Simulation summary

We ran DFT-PBEsol on tetragonal CuInCl4 in I-4, no. 82 (remark: doubtful) and found that its average high-frequency dielectric constant is 3.673 and its long-wavelength refractive index n_∞ averaged over polarisation directions is 1.916.
When CaPbCdO2I2 in Cm is calculated with DFT-PBEsol, the average high-frequency dielectric constant is 5.804 and the long-wavelength refractive index n_∞ averaged over polarisation directions is 2.409.
We ran DFT-PBEsol on monoclinic ordered Ba0.5Sr1.5CdSb2 in Cm, no. 8 (remark: doubtful) and found that its average high-frequency dielectric constant is 12.15 and its long-wavelength refractive index n_∞ averaged over polarisation directions is 3.486.
When ZnSe (zinc selenide) (at 2 GPa) is calculated with HLE16, the average high-frequency dielectric constant is 5.115, the long-wavelength refractive index n_∞ averaged over polarisation directions is 2.262 and the birefringence (n_e − n_o) is 0.000. When ZnSe (F-43m) at ambient pressure is measured, the electronic permittivity is 6.1 (300 K) and the refractive index is 2.4 (infrared).
We ran DFT-PBEsol on ilmenite cadmium metastannate in R-3, no. 148 (+1.5% uniaxial strain along [11-20], other dimensions held) (remark: doubtful) and found that its average high-frequency dielectric constant is 5.098 and its long-wavelength refractive index n_∞ averaged over polarisation directions is 2.258.
When monoclinic YCuSnSe2S in Cc, no. 9 (+2.4% biaxial strain in the (100) plane) is calculated with DFT-PBEsol (remark: doubtful), the average high-frequency dielectric constant is 11.12 and the long-wavelength refractive index n_∞ averaged over polarisation directions is 3.334.
When RbNaIn2Br4 in P2/m (on the lattice of KNaIn2Br4) is calculated with EV93, the average high-frequency dielectric constant is 3.623 and the long-wavelength refractive index n_∞ averaged over polarisation directions is 1.903.
When tetragonal ordered KAl0.5Ga0.5Te2 in I-42m, no. 121 is calculated with DFT-PBEsol (remark: doubtful), the average high-frequency dielectric constant is 7.377 and the long-wavelength refractive index n_∞ averaged over polarisation directions is 2.716.
We ran DFT (LDA) on orthorhombic Be2AsN3 in Cmc2_1, no. 36 (at 10 GPa) and found that its average high-frequency dielectric constant is 5.184 and its long-wavelength refractive index n_∞ averaged over polarisation directions is 2.277.
When hexagonal KAuI2 (potassium diiodoaurate) in P6_3/mmc, no. 194 is calculated with DFT-PBEsol, the average high-frequency dielectric constant is 2.816, the long-wavelength refractive index n_∞ averaged over polarisation directions is 1.678 and the birefringence (n_e − n_o) is 0.400.
When Cs3Au2Cl2Br3 in I4/mmm is calculated with DFT (r2SCAN), the average high-frequency dielectric constant is 3.296 and the long-wavelength refractive index n_∞ averaged over polarisation directions is 1.815.
We ran DFT (LDA) on hexagonal lithium peroxide in P6_3/mmc, no. 194 (-1% biaxial strain in the (11-20) plane) and found that its average high-frequency dielectric constant is 3.204 and its long-wavelength refractive index n_∞ averaged over polarisation directions is 1.790.
We ran DFT-PBEsol on orthorhombic Ba5Sb3P in Cmc2_1, no. 36 (remark: doubtful) and found that its average high-frequency dielectric constant is 11.82 and its long-wavelength refractive index n_∞ averaged over polarisation directions is 3.439.
We ran DFT-PBEsol on orthorhombic Al2GaBAs4 in Pmm2, no. 25 (remark: doubtful) and found that its average high-frequency dielectric constant is 11.73 and its long-wavelength refractive index n_∞ averaged over polarisation directions is 3.424.
We ran DFT-PBEsol on triclinic ordered LiTe0.25S0.75 in P1, no. 1 (remark: doubtful) and found that its average high-frequency dielectric constant is 7.934 and its long-wavelength refractive index n_∞ averaged over polarisation directions is 2.817.
When monoclinic Si2O3 (silicon sesquioxide) in P2_1/c, no. 14 is calculated with DFT-PBEsol (remark: doubtful), the average high-frequency dielectric constant is 6.769 and the long-wavelength refractive index n_∞ averaged over polarisation directions is 2.602. As measured, Si2O3 (phase not stated) has a refractive index of 1.55 (film, within transparency range).
We ran DFT-PBEsol on tetragonal Sr4PbTe5 in I4/m, no. 87 and found that its average high-frequency dielectric constant is 8.040, its long-wavelength refractive index n_∞ averaged over polarisation directions is 2.836 and its birefringence (n_e − n_o) is 0.305.
When monoclinic Y4Te3SeS3 in C2, no. 5 is calculated with DFT (r2SCAN), the average high-frequency dielectric constant is 7.460 and the long-wavelength refractive index n_∞ averaged over polarisation directions is 2.731.
We ran DFT-PBEsol on Ag2GaBO4 in I-4 (remark: doubtful) and found that its average high-frequency dielectric constant is 5.419 and its long-wavelength refractive index n_∞ averaged over polarisation directions is 2.328.
We ran DFT-PBEsol on InGa2Al3As6 in P3m1 (on the lattice of InGa2Al3P6) (remark: doubtful) and found that its average high-frequency dielectric constant is 10.45 and its long-wavelength refractive index n_∞ averaged over polarisation directions is 3.232.
We ran DFT-PBEsol on cubic ordered Na1.75Li0.25Te in P-43m, no. 215 and found that its average high-frequency dielectric constant is 4.444, its long-wavelength refractive index n_∞ averaged over polarisation directions is 2.108 and its birefringence (n_e − n_o) is 0.000.
When monoclinic ordered NaTlSe2.5S0.5 in Cm, no. 8 is calculated with DFT-PBEsol (remark: doubtful), the average high-frequency dielectric constant is 12.93 and the long-wavelength refractive index n_∞ averaged over polarisation directions is 3.596.
When tetragonal Ba3In2O6 in I4/mmm, no. 139 (-1% biaxial strain in the (110) plane) is calculated with r²SCAN+D3(BJ)-ATM, the average high-frequency dielectric constant is 4.252 and the long-wavelength refractive index n_∞ averaged over polarisation directions is 2.062.
When Na3TaS4 in I-42m is calculated with DFT (r2SCAN), the average high-frequency dielectric constant is 3.262, the long-wavelength refractive index n_∞ averaged over polarisation directions is 1.806 and the birefringence (n_e − n_o) is -0.012.
When monoclinic CsVOCl4 in C2, no. 5 is calculated with r²SCAN+D3(BJ)-ATM, the average high-frequency dielectric constant is 3.073 and the long-wavelength refractive index n_∞ averaged over polarisation directions is 1.753.
We ran DFT-PBEsol on ZnTe (zinc telluride) (remark: doubtful) and found that its average high-frequency dielectric constant is 9.071 and its long-wavelength refractive index n_∞ averaged over polarisation directions is 3.012. Experiment gives ZnTe (F-43m) an electronic permittivity of 7.28 and a refractive index of 2.7 (n_infinity, electronic long-wavelength limit).
When HP-bismuth oxide (+1.6% biaxial strain in the (0001) plane, other dimensions held) is calculated with r²SCAN+D4, the average high-frequency dielectric constant is 6.150, the long-wavelength refractive index n_∞ averaged over polarisation directions is 2.480 and the birefringence (n_e − n_o) is 0.054. In experiments on unstrained Bi2O3 (α, P21/c), the refractive index is 2.43 (at 589 nm).
When tetragonal CsRb2TlCl4 in I4/mmm, no. 139 is calculated with r²SCAN+D3(BJ)-ATM, the average high-frequency dielectric constant is 2.681, the long-wavelength refractive index n_∞ averaged over polarisation directions is 1.637 and the birefringence (n_e − n_o) is -0.009.
When trigonal Be6TeO5 in P31m, no. 157 is calculated with DFT-PBEsol, the average high-frequency dielectric constant is 4.590, the long-wavelength refractive index n_∞ averaged over polarisation directions is 2.143 and the birefringence (n_e − n_o) is 0.009.
We ran DFT-PBEsol on Rb2NbSeBr5 in I4mm (remark: doubtful) and found that its average high-frequency dielectric constant is 4.570 and its long-wavelength refractive index n_∞ averaged over polarisation directions is 2.138.
We ran DFT-PBEsol on hexagonal ZrSiC2 in P6_3mc, no. 186 (remark: doubtful) and found that its average high-frequency dielectric constant is 15.70 and its long-wavelength refractive index n_∞ averaged over polarisation directions is 3.962.
We ran DFT-PBEsol on orthorhombic RbTlGeCl5Br in Imm2, no. 44 and found that its average high-frequency dielectric constant is 3.774 and its long-wavelength refractive index n_∞ averaged over polarisation directions is 1.943.